Simulation summary

Compound & Symmetry & System & Theory & Remark & Electron effective mass m* [m₀] & measured \\
\hline
C18H12 & C2/c, #15 & - & rVV10 & - & 1.29 & - \\
ZnHg2MgTe4 & Pmm2, #25 & uniaxial [001] strain of -2% & PBEsol & - & 0.04 & - \\
Ag3Rb2KO6 & C2/m, #12 & C2/m ordering, 67% unlike pairs & r²SCAN & - & 0.78 & - \\
krypton & Fm-3m, #225 & (111) plane strained biaxially by +3%, remaining dimensions unchanged & LDA & - & 0.53 & unstrained Kr (solid, Fm-3m): electron mass = 0.5 m_e (from Wannier series of methyl iodide impurity, impurity absorption spectra) \\
Ga4Al3InAs6Bi2 & Cm, #8 & - & TASK & - & 0.08 & - \\
Ni4SrBa3O8 & Imm2, #44 & uniaxial [001] strain of -0.5% & PBEsol & doubtful & 1.83 & - \\
B4 magnesium selenide & - & -2.25% axial strain along [11-20] at fixed cross-section & TASK & - & 0.26 & - \\
LuSF & R-3m, #166 & applied [0001]–[11-20] shear of +2.25% & PBEsol & doubtful & 0.52 & - \\
GaIn7Se5S3 & P3m1, #156 & - & HLE17 & - & 0.30 & - \\
SnIn2Br2I4 & C2/m, #12 & - & r²SCAN & - & 0.31 & - \\
Ba3As2O8 & R-3m, #166 & fixed Ba3Nb2O8 cell & r²SCAN & - & 0.41 & - \\
zirconium germanate & Cm, #8 & fixed TiGeO4 cell & PBEsol & doubtful: two programs disagree under PBEsol & 0.62 & - \\
barium aluminate & P6_322, #182 & - & HSE06 & - & 0.44 & - \\
Ca10N4SeS3 & P1, #1 & - & PBEsol & - & 0.33 & - \\
C14H18Ag2Cl4N2 & C2/m & - & r2SCAN+D3(BJ) & doubtful & 1.43 & - \\
SrCa3Po4 & Pm-3m & +1.5% biaxial strain in the (110) plane & mTASK & - & 0.38 & - \\
C5H12Te4 & I-4, #82 & - & rVV10 & - & 0.77 & - \\
C8H12P4 & P-1, #2 & - & HSE06+D3(BJ) & - & 1.73 & - \\
cadmium aluminate & R3m, #160 & - & EV93 & - & 0.36 & - \\
TiCdN2 & P3m1, #156 & fixed ZnTiN2 cell & rVV10 & doubtful & 0.94 & - \\
Pb4Zn2I11Br & Pm, #6 & - & r2SCAN+rVV10 & - & 0.34 & - \\
bismuth oxyselenide & I4/mmm, #139 & uniaxial [100] strain of -1.6% & HSE06 & - & 0.19 & unstrained Bi2O2Se (tetragonal anti-ThCr2Si2 type, I4/mmm): electron mass = 0.17 m_e (single crystal, in the basal plane, Shubnikov-de Haas) \\
ZrIn2MgN4 & Pmm2, #25 & - & PBEsol & - & 0.11 & - \\
Na3Rb2Br5 & C2/m, #12 & - & PBEsol & - & 0.34 & - \\